compound; space group; system; lab value; method; computed band gap [eV]
Hg2TeSe; P-4m2, no. 115; -; -; PBE0; 0.00
MgZn2Te3 (magnesium zinc telluride); I-4m2, no. 119; -; -; HSE06@PBE; 2.38
Nb-Ta compound NbTa; Pm-3m, no. 221; -; -; DFT-r2SCAN; 0.00
rubidium iodide (RbI); Pm-3m, no. 221; fixed CsI cell; unstrained RbI (rocksalt, Fm-3m): band gap = 6.1 eV; SCAN; 3.78
A15 RhNb3; -; -; band gap = 0 eV (A15, a metal, no gap); rVV10; 0.00
BaFBr; P4/nmm, no. 129; fixed BaFCl cell; unstrained BaFBr (P4/nmm): optical gap = 7.6 eV (excitation spectrum threshold); HSE06@PBE; 5.82
B2AsSb; P-4m2, no. 115; -; -; HSE03; 1.27
sphalerite zinc(II) selenide; -; -; band gap = 2.8 eV (0 K); PBE+D3(BJ); 1.33